DFT results

With r2SCANh+SOC, we obtain for Ruddlesden-Popper Ba2SnO4 in I4/mmm (+2% uniaxial strain along [110]) a computed smallest direct gap of 4.509 eV.
Experiment gives unstrained TeO2 (alpha-TeO2 (paratellurite), P41212) a smallest direct gap of 3.79 eV (powder, diffuse reflectance spectroscopy). With optB86b-vdW, we obtain for alpha-TeO2 (-3% biaxial strain parallel to (110)) a computed smallest direct gap of 3.006 eV.
Calculations on AgAlC4P2N2 in Cmm2 with PBEsol+D3 yield a computed smallest direct gap of 3.244 eV.
With LC-ωPBE, we obtain for potassium thallium indium fluoride (KTl2InF4) in Pm (remark: doubtful: the run may have ended in a false, metastable or unconverged electronic or spin state) a computed smallest direct gap of 9.177 eV.
With DFT-HSE06, we obtain for strontium lead fluoride (SrPbF6) in R-3m a computed smallest direct gap of 5.241 eV.
Calculations on NaMgBN2 in I-4m2 (-1.5% uniaxial strain along [001]) with DFT (LDA) yield a computed smallest direct gap of 2.732 eV.
In experiments on unstrained LaAlO3 (perovskite, R-3c), the band gap is 5.6 eV. Calculations on rhombohedral LaAlO3 (under uniaxial strain of +1.2% in the [1-100] direction) with DFT-HSE06 yield a computed smallest direct gap of 5.116 eV.
Calculations on lithium zinc iodide (Li2ZnI4) in Cmmm with DFT-HSE06 yield a computed smallest direct gap of 3.071 eV.
Calculations on Ag1 Br1 I3 Na3 in Pm-3m with DFT-r2SCAN yield a computed smallest direct gap of 2.579 eV.
Calculations on magnesium lead tin selenide (MgPb3Sn2Se6) in P3m1 (shear strain of +3.6% between the [11-20] and [1-100] directions) with HISS (remark: doubtful: the cells may differ in a second way, such as a distortion that only some of them made, so their differences needn't come from the stated change) yield a computed smallest direct gap of 0.537 eV, an energy relative to the unstrained cell of 1.894 meV/atom and a shear stress of 0.735 GPa.
When unstrained MgNb2O6 (Pbcn) is measured, the optical gap is 4.2 eV (single crystal, 15 K, optical absorption edge). With HISS, we obtain for magnesium niobium oxide (MgNb2O6) in Amm2 (with the lattice vectors of MgV2O6) a computed smallest direct gap of 5.888 eV.
With DFT-PBEsol, we obtain for rubidium sodium indium iodide (Rb2NaInI4) in P2/m (+1.5% biaxial strain parallel to (100)) a computed smallest direct gap of 2.706 eV.
With DFT-HSE06, we obtain for Br1 F2 Rb1 in R-3m (-2.25% (0001) biaxial strain, out-of-plane dimension fixed) a computed smallest direct gap of 4.664 eV, an energy relative to the unstrained cell of 2.780 meV/atom and a mean in-plane stress, positive in tension of -0.756 GPa.
With DFT-HSE06, we obtain for strontium indium copper sulfide (SrInCuS3) in Cmcm a computed smallest direct gap of 1.609 eV.
Calculations on ordered Al1.5Ga0.5SbBi in Fmm2 with DFT-PBEsol (remark: doubtful: the gap is so narrow that the bands may be crossed or inverted) yield a computed smallest direct gap of 0.135 eV.
With DFT-HSE06, we obtain for Hf1 Li1 N1 O1 in Pmmn a computed smallest direct gap of 3.144 eV.
With PBEsol+U, we obtain for Mg1 S3 Se3 Zn5 in P3m1 (with the lattice vectors of CdZn5S3Se3) a computed smallest direct gap of 1.661 eV.
Calculations on rubidium cesium mercury telluride (RbCsHgTe) in F-43m with DD-RSH-CAM yield a computed smallest direct gap of 2.983 eV.
Calculations on scandium indium nitride (Sc5InN6) in P-3m1 with DFT-HSE06 yield a computed smallest direct gap of 2.396 eV and a hole mass (harmonic mean over directions) of 0.384 m_e.
With DFT-r2SCAN, we obtain for strontium lanthanum yttrium oxide (Sr3LaY3O9) in R3 (with the lattice vectors of Ba3LaY3O9) a computed smallest direct gap of 3.852 eV.
Calculations on zinc lead sulfide (ZnPb3S4) in C2/m with DD-r2SCANH yield a computed smallest direct gap of 1.602 eV.
Calculations on Sr4SbTe2Cl in I4/mmm with r2SCAN50 yield a computed smallest direct gap of 3.789 eV.
Calculations on Cl3 Hg1 I1 Li2 in P1 with DD-r2SCANH yield a computed smallest direct gap of 4.997 eV.
With DFT-HSE06, we obtain for Cd1 S2 Se1 Zn2 in R3m a computed smallest direct gap of 1.771 eV.
In the lab, Hg3S2Cl2 (I213) shows an optical gap of 3.2 eV. Calculations on corderoite (Hg3S2Cl2) in I213 with HISS+SOC yield a computed smallest direct gap of 3.610 eV.
With DD-RSH-CAM, we obtain for Al3BP3As in Pmm2 (-0.75% biaxial strain in the (001) plane) a computed smallest direct gap of 1.593 eV.
Calculations on ordered Mg0.5Hg0.5Se in C2/m with DFT-HSE06 yield a computed smallest direct gap of 2.107 eV.
With DSH, we obtain for barium lead sulfide (BaPb3S4) in Cmmm (under uniaxial strain of +0.8% in the [010] direction) a computed smallest direct gap of 1.480 eV.
Calculations on gold aluminum telluride (AuAlTe2) in R-3m with DFT-r2SCAN yield a computed smallest direct gap of 1.375 eV.
With DFT-HSE06, we obtain for lithium copper gallium selenide (LiCuGa2Se4) in I-4 (+1.5% uniaxial deformation along [110], cell otherwise fixed) a computed smallest direct gap of 2.045 eV.
When Ge1 Mg1 N2 (Pna21) is measured, the band gap is 4.28 eV (film, optical transmittance). With DFT-HSE06, we obtain for Ge1 Mg1 N2 in R3m a computed smallest direct gap of 1.516 eV.
With optB88-vdW, we obtain for strontium calcium selenide (SrCa2Se3) in P-3m1 a computed smallest direct gap of 3.137 eV.